{"formula": "BiSbAlS4Br", "sg": "Cm, No. 8", "case": "(001) biaxial strain, ε∥ = -2.4%, ε⊥ = 0", "xc": "rVV10", "lowest optical phonon at the zone centre (negative if imaginary) [cm⁻¹]": 55.99}
{"formula": "ScZrTi2P2", "sg": "I4mm, No. 107", "xc": "PBEsol", "lowest optical phonon at the zone centre (negative if imaginary) [cm⁻¹]": 167.8}
{"formula": "Zn2N", "sg": "Pnnm", "xc": "HSE06", "lowest optical phonon at the zone centre (negative if imaginary) [cm⁻¹]": -78.52}
{"formula": "B2 PdCu", "case": "-0.5% (111) biaxial strain", "xc": "PET-OMAD-S (machine-learned potential)", "lowest optical phonon at the zone centre (negative if imaginary) [cm⁻¹]": 217.8}
{"formula": "LaBiAl2O6", "sg": "Imm2, No. 44", "case": "uniaxial [100] strain of +3%", "xc": "r²SCAN", "lowest optical phonon at the zone centre (negative if imaginary) [cm⁻¹]": 34.18}
{"formula": "marcasite ferrous disulfide", "case": "+0.75% (001) biaxial strain", "xc": "PBEsol", "lowest optical phonon at the zone centre (negative if imaginary) [cm⁻¹]": 207.2, "mean lattice thermal conductivity at 300 K [W/(m K)]": 62.67, "mean lattice thermal conductivity at 300 K with a single isotope of each element [W/(m K)]": 68.07, "experiment": "unstrained FeS2 (Pa-3): thermal conductivity = 47.8 W/(m K) (single crystal, 295 K)"}
{"formula": "TaAu", "sg": "P4/nmm, No. 129", "xc": "HSE06", "lowest optical phonon at the zone centre (negative if imaginary) [cm⁻¹]": 50.63}
{"formula": "In4GaAsSb4", "sg": "R3m, No. 160", "case": "at 4.5 GPa", "xc": "PBEsol", "lowest optical phonon at the zone centre (negative if imaginary) [cm⁻¹]": 20.89}
{"formula": "bismuth oxyselenide", "sg": "I4/mmm, No. 139", "case": "-1.5% (110) biaxial strain", "xc": "PBEsol", "lowest optical phonon at the zone centre (negative if imaginary) [cm⁻¹]": 57.78, "mean lattice thermal conductivity at 300 K [W/(m K)]": 3.550, "lattice thermal conductivity across the c axis at 300 K [W/(m K)]": 4.353, "lattice thermal conductivity along the c axis at 300 K [W/(m K)]": 1.945, "mean lattice thermal conductivity at 300 K with a single isotope of each element [W/(m K)]": 3.587, "experiment": "unstrained Bi2O2Se (I4/mmm): thermal conductivity = 1 W/(m K) (polycrystal, 295 K, measured total); unstrained Bi2O2Se (I4/mmm): thermal conductivity = 1.74 W/(m K) (single crystal, in the basal plane, 300 K, frequency-domain thermoreflectance), thermal conductivity = 0.92 W/(m K) (single crystal, along c, 300 K, frequency-domain thermoreflectance)"}
{"formula": "HgZn3SeTe3", "sg": "R3m, No. 160", "xc": "PET-MAD-S 1.6 (machine-learned potential)", "lowest optical phonon at the zone centre (negative if imaginary) [cm⁻¹]": 23.04}
{"formula": "Ta4AgPd5", "sg": "Cmmm", "xc": "PBEsol", "lowest optical phonon at the zone centre (negative if imaginary) [cm⁻¹]": 75.88}
{"formula": "TiMo5", "sg": "Cmmm, No. 65", "xc": "r²SCAN", "lowest optical phonon at the zone centre (negative if imaginary) [cm⁻¹]": 145.4}
{"formula": "ZrTi2O6", "sg": "Cm, No. 8", "case": "at 10 GPa", "xc": "r²SCAN", "lowest optical phonon at the zone centre (negative if imaginary) [cm⁻¹]": 125.3, "mean electronic relative permittivity": 5.420, "long-wavelength refractive index (mean over directions)": 2.328}
{"formula": "Sb3Se2", "sg": "R-3m, No. 166", "case": "-3.6% (0001) biaxial strain", "xc": "LDA", "lowest optical phonon at the zone centre (negative if imaginary) [cm⁻¹]": 45.02}
{"formula": "Sr2MgS3", "sg": "P-3m1", "xc": "PET-MAD-S 1.6 (machine-learned potential)", "lowest optical phonon at the zone centre (negative if imaginary) [cm⁻¹]": 91.85}
{"formula": "RbScSbH", "sg": "P3m1, No. 156", "xc": "PBEsol", "lowest optical phonon at the zone centre (negative if imaginary) [cm⁻¹]": 60.38, "mean electronic relative permittivity": 6.194, "long-wavelength refractive index (mean over directions)": 2.489, "birefringence (extraordinary less ordinary index)": -0.582}